## zinc-blende cadmium selenide, (001) biaxial strain, ε = +1%
PET-OMAD-S (machine-learned potential) results
volume: 28.3 Å³ per atom
experimental value: unstrained CdSe (P63mc): volume = 28.05 Å³/atom (diffraction)